crystal  symmetry  functional  longitudinal sound velocity [km s⁻¹]  v_T [km s⁻¹]  θ_D [K]  experiment
LaAu2Ge2  I4/mmm  MS2  3.79  1.95  236  -
potassium fluoride (KF)  Fm-3m  MS2  4.78  2.68  328  longitudinal speed of sound = 4.641 km/s (298 K), transverse speed of sound = 2.587 km/s (298 K), Debye temperature = 336 K (measured at about half the Debye temperature)
indium mononitride (InN)  -  BEEF-vdW  5.32  2.84  372  Debye temperature = 674 K (300 K)
elemental tantalum (Ta)  Im-3m  optB88-vdW  4.08  1.86  237  longitudinal speed of sound = 4.16 km/s, transverse speed of sound = 2.036 km/s (293 K), Debye temperature = 240 K (bcc)
γ-copper monoiodide  -  LAK  3.26  1.61  174  longitudinal speed of sound = 2.797 km/s (zincblende, single crystal, 300 K, Hill average of single-crystal constants, ultrasonic pulse), Debye temperature = 181 K (zincblende)
CrP4  C2/c  revTPSS  8.32  5.22  691  -
B33 ZrNi  Cmcm  BLYP  4.95  2.20  281  Debye temperature = 270 K (CrB type)
Ca3Al2Si3O12 garnet  -  SCAN  9.39  5.49  832  longitudinal speed of sound = 9.31 km/s (grossular (garnet)), transverse speed of sound = 5.453 km/s (grossular garnet, 300 K, isotropic average from elastic moduli), Debye temperature = 816 K (single crystal, from elastic constants, mean sound speed from measured single-crystal elastic constants)